Q: What does PET-OMat-S (machine-learned potential) give for ordered PbGe₀.₅Si₂.₅ (space group Cmm2)?
A: The average volume per atom is 25.5 A^3/atom.

Task: estimate the DFT-PBE result for Na₃LiZn₂S₄ (space group Imm2).
Answer: average volume per atom 20.8 A^3/atom

Q: What does DFT-r2SCAN give for ordered TaAs₀.₅P₀.₅ (space group Pmm2) (remark: doubtful: it includes the strain energy of another functional's geometry)?
A: The total energy with respect to the P6̄m2 configuration with 25% unlike-atom pairs is 6.726 meV/atom.

Q: What does PET-MAD-S 1.6 (machine-learned potential) give for HfTiO4 (space group I-4m2) (remark: without LO-TO splitting)?
A: The top zone-centre optical mode is 676 cm-1.

Task: estimate the DFT-PBEsol result for In₃Al₃PAs₅ (space group Cm) (-3% uniaxial deformation along [001]).
Answer: average volume per atom 24.6 A^3/atom

Task: estimate the DFT-PBE result for SiWO5 (space group Pmma) (remark: doubtful: it includes the strain energy of another functional's geometry).
Answer: E_form -2.08 eV per atom

Task: estimate the BKS (force field) result for SiO₂ (silicon dioxide) (space group P6₅22) (+0.75% uniaxial deformation along [0001]).
Answer: average volume per atom 18.2 A^3/atom
When unstrained SiO2 (P3221) is measured, the volume is 12.56 Å³/atom (diffraction).

Q: What does PET-OMat-S (machine-learned potential) give for CoCu (space group Cmme) (remark: without LO-TO splitting)?
A: The top zone-centre optical mode is 278 cm-1.

Task: estimate the DFT-PBEsol result for Ti₃Fe₅ (space group Im3̄m) (under biaxial strain of -2% in the (001) plane).
Answer: average volume per atom 11.8 A^3/atom

Task: estimate the HSEsol result for Pb₃Sn₂ZnS₆ (space group P4mm) (at 1 GPa).
Answer: calculated bandgap energy 0.49 eV

Task: estimate the PBE+U result for SrMnTaO₅ (space group C2/c).
Answer: total magnetic moment per atom 0.00 μ_B/atom

Task: estimate the SCAN result for K₂GaBO₄ (space group F4̄3m).
Answer: calculated direct band gap 4.165 eV